Calculated properties

At the HSE06 level, monoclinic Cs₂HgSe₂ [C2/m, #12] (+2.4% biaxial strain in the (001) plane) shows a calculated smallest direct gap of 2.500 eV. Experiment gives unstrained Cs2HgSe2 (Pbam) an optical gap of 2.9 eV (powder, diffuse reflectance onset).
According to AM05, rhombohedral HgTl₄P₄Te [R3m, #160] (remark: doubtful: it includes the strain energy of another functional's geometry) has a ΔHf of 0.14 eV atom⁻¹.
According to BLYP, monoclinic FeCo₂Rh [C2/m, #12] has a magnetization M of 1.60 μ_B/atom.
According to HSE06, trigonal CdSnZnSe₃ [P3m1, #156] has a calculated band gap of 0.00 eV.
According to HSE06, Ti8Fe6IrPt [I4/mmm] (-2% biaxial strain in the (110) plane) has a N(E) within ~0.4 eV of EF of 0.396 states/eV per atom, a ΔE vs. the undeformed cell of 13.74 meV per atom and a mean in-plane stress σ∥ (positive = tensile) of -7.562 GPa.
According to r2SCAN+rVV10, monoclinic C₅Cl₃MnO₅Sn [P2₁/c, #14] (-1% biaxial strain in the (001) plane) has a calculated band gap of 3.88 eV.
According to r2SCAN+SOC, monoclinic Ca₅In [C2/m, #12] has a calculated band gap of 0.00 eV.
At the r²SCAN level, tetragonal Mg₄CuGa [I422, #97] shows a calculated band gap of 0.00 eV.
According to TASK, trigonal Ga₃Se₂S [P3m1, #156] has an effective mass of electrons of 0.32 m₀.
At the r²SCAN level, cubic Zn₄P₆N₁₂S [I-43m, #217] (-1.5% uniaxial strain along [111]) shows a calculated band gap of 4.85 eV.
At the HSE06 level, orthorhombic Sn₂Cd₂S₃Se [Pmm2, #25] (on the lattice of Pb2Cd2S3Se) shows a calculated band gap of 1.15 eV.
At the PET-OMat-S (machine-learned potential) level, hexagonal ScPdSn [P-62m, #189] (-1% uniaxial strain along [0001]) shows a ΔE vs. the undeformed cell of 0.502 meV per atom and a uniaxial stress (tension positive) of -0.847 GPa.